Simulation summary

r2SCAN+D3(BJ)-ATM gives neutral Ba_Zr in Ba2 O6 Ti1 Zr1 (P4mm) (vs. pure elements, 40 atoms/cell) (remark: doubtful) a defect formation energy of 10.71 eV.
PBE gives neutral Vac_N (site 6 of 6) in Al5 Ga1 N6 (Cm) (vs. pure elements, 36 atoms/cell) a defect formation energy of 5.18 eV.
PBEsol predicts that the (100) surface of FeAlF5 (Immm) (3.6 Å film) has a magnetic moment per atom of 0.57 μB per atom.
SevenNet-0 (machine-learned potential) predicts that the (100) surface of RuCuAl4 (P4/nmm) (4.1 Å film) has a surface formation energy of 1.18 J/m^2.
PET-OMat-S (machine-learned potential) gives rock-salt SnS a V/N of 25.0 Å^3/atom. In the lab, it shows a volume of 24.39 Å³/atom (diffraction).
HSE06 gives In2 N4 Sc1 Y1 (Pmm2) a computed bandgap energy of 2.35 eV.
PBEsol predicts that neutral Vac_Hf in ordered Zr0.5Hf0.5O2 (I-4m2) (30-atom supercell) has a cell spin magnetic moment of 4 μ_B and a max. atomic spin moment m_s of 0.534 μ_B.
HSE06@PBE predicts that the (11-20) surface of NaYO2 (R-3m) (5.1 Å film) has an EA of 1.74 eV.
PBEsol predicts that Al1 Cu1 (P-6m2) has a V/N of 13.3 Å^3/atom. In the lab, Al1 Cu1 (C2/m) shows a volume of 14.03 Å³/atom (diffraction).
LDA gives C5 Ge1 Si4 Sn2 (Cm) a V/N of 13.0 Å^3/atom.
PBE predicts that the (010) facet of Hf1 Si4 V1 (Amm2) (5.4 Å slab) has a work function of 4.58 eV.
PBEsol predicts that the (110) facet of rock-salt YBi (Fm-3m) (8.8 Å slab) has a mean density of states in a window of roughly ±0.2 eV centred on E_F of 0.304 states/eV per atom.
LDA predicts that H3 Pb1 Zr1 (Cmcm) has a mean density of states in a window of roughly ±0.4 eV centred on E_F of 0.225 states/eV per atom.
PBE predicts that neutral Vac_In (site 2 of 2) in In3 N7 Sc4 (C2/m) (28-atom supercell) (remark: doubtful: the moment doesn't fit the electron count, so bands are partly filled on this k-mesh) has a cell spin magnetic moment of 2.029 μ_B and a max. atomic spin moment m_s of 0.224 μ_B.
PBEsol predicts that a neutral Ni-on-Fe antisite in MnFeNi6 (Fm-3m) (32-atom cell, from the pure elements) has a defect formation energy of 0.64 eV.
MACE-MPA-0 (machine-learned potential) predicts that ordered PbTe0.5Se0.5 (P4/mmm) (remark: doubtful: the cell and its end members may not have kept one structure) has a ΔE_mix vs. Fm-3m PbSe and Fm-3m PbTe of 35.94 meV per atom.
PBE+D3 predicts that a free-standing 2D crystal of ordered InSe0.5S0.5 (P63mc) (1 ML) (remark: doubtful) has an ionization potential (IP) of 6.06 eV.
HSE06 gives neutral Vac_In in In1 N4 Y3 (R-3m) (+1.2% biaxial strain in the (0001) plane (cubic {111}), 32-atom supercell) (remark: doubtful) a cell spin magnetic moment of 3 μ_B.
LDA gives As_S (site 3 of 6) in S6 Sn1 W2 (P3m1) (1 out of 24) (remark: doubtful: it includes the strain energy of another functional's geometry) a ΔE_sub of 1.94 eV.
PBE predicts that the (100) facet of Cu2 O3 Sr1 (Pmmn) (8.0 Å slab) has a work function of 4.23 eV.
r2SCAN gives Al4 As1 Ga1 Sb4 (P1) a formation energy of -0.31 eV per atom.
LDA gives a free-standing 2D crystal of I2 Pb1 a computed width of the largest electronic gap close to E_F of 2.453 eV and a computed energy separation between the highest filled and lowest empty states of 2.453 eV.
PBE predicts that the (010) facet of C6 Ta4 Ti1 W1 (C2/m) (9.4 Å slab) has a surface formation energy of 3.27 J/m^2.
r2SCAN0+D4 gives the (010) surface of Cd3ZnO4 (C2/m) (8.2 Å film) (remark: doubtful: the step to a band edge, which was taken from another method's bands, may not hold here) a computed bandgap energy of 1.65 eV. Measurements on bulk Cd3ZnO4 (alloy, Fm-3m) find an optical gap of 2.8 eV.
PBE predicts that the (010) facet of B2 Co1 Ni1 (Amm2) (7.3 Å slab) has a mean density of states in a window of roughly ±0.2 eV centred on E_F of 0.606 states/eV per atom.
r2SCAN gives Cd_In in body-centered tetragonal In (1 out of 27) a ΔE_sub of 0.13 eV.
PET-OMAD-S (machine-learned potential) gives N3 Nb1 Ta2 (R32) a Voigt–Reuss–Hill shear modulus of 197.1 GPa, a Hill-averaged Young's modulus of 487.6 GPa, a Γ-point frequency of the computational cell's topmost phonon branch of 546.2 1/cm, a ΔE_mix vs. P-6m2 TaN and P-6m2 NbN of -3.641 meV per atom, a Poisson's ratio (Hill) of 0.237 and a speed of sound (longitudinal, polycrystalline) of 6.655 km s⁻¹.
LDA predicts that neutral Vac_Cd (site 1 of 5) in Cd5 Hg1 S6 (Cm) (24-atom supercell) has a computed width of the largest electronic gap close to E_F of 0.984 eV and a computed energy separation between the highest filled and lowest empty states of 0.000 eV.
PBE predicts that a neutral C vacancy (6-fold site) in Ga4C3 (R-3m) (28-atom cell) has a computed energy separation between the highest filled and lowest empty states of 0.000 eV.
PET-OMAD-S+D3(BJ) (machine-learned potential) predicts that Al4 Ga1 In2 N8 Sc1 (Cm) has a Voigt–Reuss–Hill shear modulus of 74.64 GPa, a Hill-averaged Young's modulus of 196.0 GPa, a Γ-point frequency of the computational cell's topmost phonon branch of 736.9 1/cm, a ΔE_mix vs. Pm InGaAl2N4 and Pm InScAl2N4 of 5.380 meV per atom, a Poisson's ratio (Hill) of 0.313 and a speed of sound (longitudinal, polycrystalline) of 7.503 km s⁻¹.
PBEsol gives the (11-20) facet of Mo1 P1 (P-6m2) (14.6 Å slab) a mean density of states in a window of roughly ±0.2 eV centred on E_F of 0.709 states/eV per atom.
PBE predicts that Cd1 Mg1 O3 Zn1 (Cm) has a m_e* of 0.20 m_e.